Computed values

crystal; space group; system; functional; remark; result; experiment
manganese(II) orthosilicate (Mn₂SiO₄); R-3, No. 148; -; r2SCAN; -; average volume per atom 13.4 Å^3/atom; Mn2SiO4 (Pnma): volume = 11.62 Å³/atom (diffraction)
BeCu₂O₃; Cmc2₁, No. 36; -; r2SCAN+U; not an altermagnet; "transport spin polarization for the optimal current direction 0.00 %; maximum altermagnetic spin splitting 0.00 eV; avg. altermagnetic splitting ΔE_avg 0.000 eV"; -
U2Co2Al; P4/mbm; -; r2SCAN; -; B0 109 GPa; -
NiCrSm₂Si₄; Pmmn, No. 59; -; r2SCAN; -; "ρ 6.22 g/cm3; signed distance to the hull of all other phases (positive above) 2 meV/atom; density of states at the Fermi level 0.24 per eV per atom"; -
CaPbO3; Pnma; -; HSE06; -; calculated energy gap 1.71 eV; -
TiZr₃N₅; Cmcm, No. 63; -; r2SCAN; -; magnetic moment 0.00 μ_B/atom; -
beta-silicon nitride; -; -; HSE06; -; calculated energy gap 5.77 eV; Si3N4 (amorphous): band gap = 5.0 eV (approximate value)
Mn2GaAl(AsO4)4; P-1; -; HSE06; -; magnetic moment 0.00 μ_B/atom; -
GaMg₂CuS₄; I-42m, No. 121; -; r2SCAN; -; magnetic moment 0.00 μ_B/atom; -
potassium ferrite (KFeO₂); Pbca, No. 61; (011) surface plane; r2SCAN; -; specific surface energy 0.92 J m⁻²; -
Sr2CuNiCoFeN4; P4mm; -; r2SCAN; the magnetic order is undecided; magnetic moment 0.54 μ_B/atom; -
Zn₂SiTe₄; I-4, No. 82; -; r2SCAN+rVV10; -; magnetic moment 0.00 μ_B/atom; -
Co₆Fe₆Er₂P₇(11-21) surface; P-6, No. 174; -; r2SCAN; -; specific surface energy 2.01 J m⁻²; -
cuprous ferrite (CuFeO₂); Pca2₁, No. 29; -; r2SCAN+U; -; magnetic moment 0.00 μ_B/atom; CuFeO2 (delafossite, rhombohedral, R-3m): saturation moment per atom = 1.25 μB (powder, in a saturating field, 8 K, pulsed-field magnetization)
TaCo3B2; P63/mmc; -; r2SCAN; -; "G-modulus 174 GPa; elastic modulus 438 GPa"; -
NiSi2; Fm-3m; (111) surface; RPBE; -; Ead of H using RPBE -0.16 eV; -